First-principles data

When Pb2CdSTe2 (space group P-3m1, #164) is calculated with DFT (PBEsol), the shear modulus (Hill average) is 21.27 GPa, the Young's modulus (Hill average) is 56.35 GPa, the elastic constant C11 is 83.11 GPa, the elastic constant C12 is 38.82 GPa and the elastic constant C13 is 41.84 GPa. We ran DFT (PBEsol) on AlH3 (space group R-3c, #167) (+1% biaxial strain in the (10-10) plane) and found that its shear modulus (Hill average) is 47.85 GPa, its Young's modulus (Hill average) is 100.1 GPa, its energy relative to the unstrained cell is 0.080 meV/atom, its mean in-plane stress, positive in tension is 1.233 GPa and its Poisson's ratio (Hill average) is 0.046. In experiments on SnTe (Fm-3m), the shear modulus is 20.8 GPa (isotropic average of measured elastic constants), the Young's modulus is 51.2 GPa (ultrasonic pulse echo), the C11 is 109.3 GPa (cubic, 293 K), the C12 is 2.1 GPa (298 K), the C44 is 11.72 GPa (298 K) and the Poisson's ratio is 0.3 (ultrasonic pulse echo). We ran DFT-LDA on rock-salt SnTe and found that its shear modulus (Hill average) is 32.60 GPa, its Young's modulus (Hill average) is 80.53 GPa, its elastic constant C11 is 146.3 GPa, its elastic constant C12 is 2.88 GPa, its elastic constant C44 is 18.00 GPa and its Poisson's ratio (Hill average) is 0.235. We ran DFT (PBEsol) on pyrite-type RuS2 (space group Pa-3, #205) and found that its shear modulus (Hill average) is 132.3 GPa, its Young's modulus (Hill average) is 324.4 GPa, its elastic constant C11 is 448.1 GPa, its elastic constant C12 is 71.71 GPa and its elastic constant C44 is 104.2 GPa.